HSE06 hybrid DFT predicts that MgBeSe$_2$ (space group I$\bar{4}$2d, #122) has a theoretical band gap of 3.6 eV.
r2SCAN meta-GGA gives the TcNi(111) surface (space group I4$_1$/amd, #141) (non-spin-polarized) a surface energy of 2.9 J/m².
r2SCAN+DMFT at 600 K with a fixed double counting, paramagnetic predicts that LaRu4Sb12 (space group Im-3) has a paramagnet's gap by DMFT of 0.0 eV, a mass enhancement by DMFT of 1.04 and an instantaneous local moment by DMFT of 1.379 μB. Experimentally, it has a band gap of 0 eV (a metal, no gap).
HSE06 hybrid DFT gives Li$_2$Ga$_7$ (space group Cm, #8) a theoretical least direct gap of 0.89 eV and a theoretical band gap with spin-orbit coupling of 0.30 eV.
r2SCAN+rVV10 gives zinc-blende GaP (space group F-43m) a theoretical band gap of 1.8 eV. Measurements on it find a band gap of 2.27 eV (zincblende, 300 K).
r2SCANh gives MgAl2SiN4 (space group I-42m) a theoretical least direct gap of 4.74 eV, a density of 3.23 g/cm³ and an energy above competing phases of 45 meV/atom.
r2SCAN meta-GGA gives the PbCdF$_6$(0001) surface (space group R$\bar{3}$, #148) a surface energy of 0.5 J/m².
a learned potential, at 300 K with vibrations, on a structure that the potential relaxed and DFT didn't predicts that Mo$_2$SbS$_2$ (space group P2$_1$/m, #11) has a volume at 300 K with vibrations by a learned potential of 18.65 Å³ per atom. As measured, Mo2SbS2 (P21/m) has a volume of 18.68 Å³/atom (diffraction).
HSE06 hybrid DFT predicts that NiVO$_4$ (space group C2/m, #12) has a largest atomic moment of 0.90 μB, a magnetisation of 0.18 T and a lead of parallel spins over the best other order of -0.6 meV per magnetic atom.
r2SCAN meta-GGA predicts that the SrCoRuO$_5$(100) surface (space group C2/c, #15) has a surface energy of 0.8 J/m².
r2SCAN meta-GGA predicts that AgGaMo2O8 (space group C2/c, no. 15) has a net magnetic moment of 0.0 μB per atom.
r2SCAN meta-GGA gives Fe5Ge2 (space group R-3m) a shear modulus of 36 GPa and a Young's modulus of 100 GPa.
r2SCAN+rVV10 gives double perovskite LiLa$_2$RuO$_6$ (element: Ru) a range of the isomer shifts of ⁹⁹Ru's sites of 0.00 mm/s and a quadrupole coupling of ⁹⁹Ru of 0.05 mm/s.
the RPA on formation and cohesion (on r2SCAN's orbitals) gives HfNb$_3$ (space group Immm, #71) a cohesive energy by the RPA of 6.76 eV per atom and a formation energy by the RPA of 0.05 eV per atom.
r2SCAN meta-GGA gives RuBe2 (space group Fd-3m) a bulk modulus of 215 GPa.
r2SCAN meta-GGA predicts that TbAgSn (space group P63mc) (remark: 4f moments left out) has a net magnetic moment of 0.0 μB per atom.
HSE06 hybrid DFT gives HfOS (space group P2$_1$3, #198) a theoretical least direct gap of 4.78 eV.
r2SCAN meta-GGA gives Mn$_8$Ge (space group I4/mmm, #139) a theoretical band gap of 0.0 eV.
HSE06 hybrid DFT gives BaV3O8 (space group P21/m) a theoretical band gap of 3.2 eV.
r2SCAN meta-GGA predicts that Y$_5$Sb$_3$ (space group P6$_3$/mcm, #193) has a theoretical band gap of 0.0 eV.
r2SCAN meta-GGA predicts that pyrite-type MnTe2 (space group Pa-3) has a density of 6.13 g/cm³, an energy above competing phases of 0 meV/atom, a cohesive energy of 2.99 eV/atom and a states at Fermi level of 0.02 per eV per atom. Measurements on it find a density of 6.15 g/cm³ (from lattice constant).
r2SCAN meta-GGA predicts that KNa$_2$BO$_3$ (space group Pmmn, #59) has a density of 2.58 g/cm³, an energy above competing phases of -20 meV/atom and a cohesive energy of 4.68 eV/atom.
HSE06 hybrid DFT gives AlGeTe (space group R-3m) a theoretical band gap of 1.1 eV.
r2SCAN meta-GGA gives Ti$_3$Mn$_2$Ag (space group P4/mmm, #123) a bulk modulus of 151 GPa.